Experiment gives EuBi2O4Br (P4/mmm) a volume of 17.46 Å³/atom (diffraction). According to GGA-PBE, EuBi2O4Br in P4/mmm, no. 123 has a volume per atom of 18 Å³ per atom.

According to GFN1-xTB (tight binding), SnSi11 in R3, no. 146 (+3% (0001) biaxial strain) has a volume per atom of 24 Å³ per atom.

According to DFT-LDA, ordered MgSn0.5Si0.5N2 in I-4, no. 82 has a volume per atom of 12 Å³ per atom.

At the PET-OMat-S (machine-learned potential) level, HfPbSi2O8 in Imm2, no. 44 (5 GPa) shows a volume per atom of 11 Å³ per atom.

According to r²SCAN, SnSi5C6 in C2, no. 5 (+0.8% (100) biaxial strain) has a volume per atom of 11 Å³ per atom.

At the GGA-PBEsol level, ZrPt3Si3Ge in Pm, no. 6 shows a volume per atom of 16 Å³ per atom.

As measured, unstrained Cu3TeS3Cl (R3m) has a volume of 20.25 Å³/atom (diffraction). According to GGA-PBE, Cu3TeS3Cl in R3m, no. 160 (-1.6% (0001) biaxial strain) has a volume per atom of 20 Å³ per atom.

According to PBE+D3(BJ), MgSnZn2O4 in C2/m, no. 12 has a volume per atom of 12 Å³ per atom.